| Crystal | Space group | Case | Method | Remark | Maximum zone-center phonon frequency (no LO-TO splitting) [1/cm] | observed |
|---|---|---|---|---|---|---|
| chalcopyrite MgSiN₂ | - | - | PBEsol | without LO-TO splitting | 866 | MgSiN2 (wurtzite-derived orthorhombic, Pna21): highest zone-centre phonon 1026 cm⁻¹ (powder, Raman) |
| YGaN₂ | P3m1 | under biaxial strain of +2.4% in the (0001) plane | PBEsol | without LO-TO splitting | 608 | - |
| Al6PAs5 | P3m1 | - | MACE-MPA-0 (machine-learned potential) | without LO-TO splitting | 394 | - |
| In3Al4P4As3 | R3m | - | MACE-MPA-0 (machine-learned potential) | without LO-TO splitting | 416 | - |
| ordered Si₀.₅Ge₀.₅ | Pmma | under biaxial strain of +1.2% in the (100) plane | PBEsol | without LO-TO splitting | 472 | Si0.5Ge0.5 (diamond-type random alloy, Fd-3m): highest zone-centre phonon 490 cm⁻¹ (film, 300 K, Raman scattering) |
| GeHf5N8 | I-4 | - | PET-OMat-S (machine-learned potential) | without LO-TO splitting | 793 | - |
| PdNi₇ | C2/m | - | EAM (force field) | without LO-TO splitting | 308 | - |
| Co₄B₃ | C2/c | - | PET-OMat-S (machine-learned potential) | without LO-TO splitting | 721 | - |
| CsPbCl₃ | R3m | under biaxial strain of -1% in the (0001) plane | PBEsol | without LO-TO splitting | 140 | - |
| tetragonal MgF₂ | - | -4.5% uniaxial strain parallel to [100] | SevenNet-0 (machine-learned potential) | without LO-TO splitting | 479 | unstrained MgF2 (rutile, P42/mnm): highest zone-centre phonon 511.2 cm⁻¹ (single crystal, 300 K, Raman spectroscopy) |
| Al₃Ge | P6₃/mmc | - | PBE | without LO-TO splitting | 279 | - |
| ordered Cs₀.₅Na₀.₅PbCl₃ | P4/mmm | - | PBE | doubtful; without LO-TO splitting | 317 | - |